With r2SCAN meta-GGA, we obtain for Li<sub>4</sub>Mg<sub>2</sub>PbSn (space group R-3m, rhombohedral) (-3% uniaxial strain parallel to [0001]) an average volume per atom of 18.4 A^3/atom.
With TPSS, we obtain for HfPt6Si6 (space group P6/mmm) (at 10 GPa) an average volume per atom of 14.8 A^3/atom.
With MACE-MPA-0 (machine-learned potential), we obtain for In<sub>3</sub>Ag<sub>5</sub>O<sub>4</sub> (space group C2/m, monoclinic) an average volume per atom of 19.6 A^3/atom.
With r2SCAN meta-GGA, we obtain for TaVO<sub>5</sub> (space group P2<sub>1</sub>/m, monoclinic) (5 GPa) an average volume per atom of 12.6 A^3/atom. As measured, TaVO5 (Pnma) at ambient pressure has a volume of 16.19 Å³/atom (diffraction).